When Cu1 F1 S1 Sr1 (P4/nmm) is calculated with MS2, the calculated minimum vertical band gap is 1.917 eV. Experiment gives it a band gap of 3.1 eV.

We ran r²SCAN+D3(BJ) on Xe (Im-3m) and found that its volume per atom is 62.9 Å³ per atom.

When Mg2ZnAl2 (P2/m) is calculated with HSE06 hybrid DFT (remark: without LO-TO splitting), the highest Γ-point phonon frequency is 343 cm^-1.

We ran TM on Au1 Co1 In6 Ni1 Pd1 (Pm) and found that its DOS near E_F (about ±0.2 eV) is 0.362 states/eV per atom.

We ran r2SCAN meta-GGA on B2 Ba1 O6 Pb1 (R3̄) and found that its volume per atom is 13.7 Å³ per atom.

When the palladium platinum carbide Pd₅PtC₂ (C2) is calculated with MACE-MPA-0 (machine-learned potential) (remark: without LO-TO splitting), the highest Γ-point phonon frequency is 447 cm^-1.

When VPd2 (Immm) (+2% biaxial strain in the (010) plane, other dimensions held) is calculated with HSE06 hybrid DFT, the DOS near E_F (about ±0.2 eV) is 0.680 states/eV per atom, the avg. Fermi velocity v_F is 5.019 10⁵ m/s, the strain energy is 14.40 meV atom⁻¹ and the average in-plane stress (tensile positive) is 7.771 GPa.

We ran revTPSS on ScIn3S6 (R32) (R32 order with 50% unlike pairs) (remark: doubtful: it includes the strain energy of another functional's geometry) and found that its enthalpy of formation is -0.91 eV per atom.